DFT-PBEsol gives La2NP [R-3m] (-4.5% biaxial strain in the (0001) plane) a near-Fermi-level density of states (DOS, window half-width ≈ 0.2 eV) of 0.250 states/eV per atom and an average v_F of 3.485 10⁵ m/s.
r²SCAN+D3(BJ)-ATM gives TaNbN2 [P-6m2] a near-Fermi-level density of states (DOS, window half-width ≈ 0.2 eV) of 0.165 states/eV per atom, an average v_F of 4.348 10⁵ m/s, a G_H of 228.7 GPa, a polycrystalline Young's modulus (Hill) of 564.0 GPa, an elastic tensor component C11 of 664.2 GPa and an elastic tensor component C12 of 230.8 GPa.
DFT (LDA) gives the La-Ni-Ga compound LaNiGa2 [Cmmm, No. 65] a near-Fermi-level density of states (DOS, window half-width ≈ 0.2 eV) of 0.710 states/eV per atom.
SCAN gives cubic perovskite potassium cobalt fluoride a near-Fermi-level density of states (DOS, window half-width ≈ 0.2 eV) of 0.920 states/eV per atom, a degree of spin polarisation around E_F of -100 % and a maximum site-projected spin moment of 2.760 Bohr magnetons. In experiments on it, the ordered moment is 3.33 μB (powder, for Co, neutron diffraction).
SCAN gives platinum palladium nickel germanide (Pt2PdNiGe4) [Pm, No. 6] a near-Fermi-level density of states (DOS, window half-width ≈ 0.2 eV) of 0.295 states/eV per atom.
DFT-r2SCAN gives rock-salt zirconium monophosphide (7.5 GPa) a near-Fermi-level density of states (DOS, window half-width ≈ 0.2 eV) of 0.424 states/eV per atom and an average v_F of 8.483 10⁵ m/s.
SCAN predicts that the Mg-Ag-Cd compound MgAgCd2 [Fm-3m, No. 225] has a near-Fermi-level density of states (DOS, window half-width ≈ 0.2 eV) of 0.224 states/eV per atom and an average v_F of 14.03 10⁵ m/s.
PW91 gives potassium copper arsenide (KCu4As2) [R-3m, No. 166] (+3% biaxial strain parallel to (0001)) a near-Fermi-level density of states (DOS, window half-width ≈ 0.2 eV) of 0.341 states/eV per atom, an energy difference ΔE with respect to the unstrained lattice of 17.71 meV/atom and a mean in-plane stress σ_∥ (positive = tensile) of 4.800 GPa.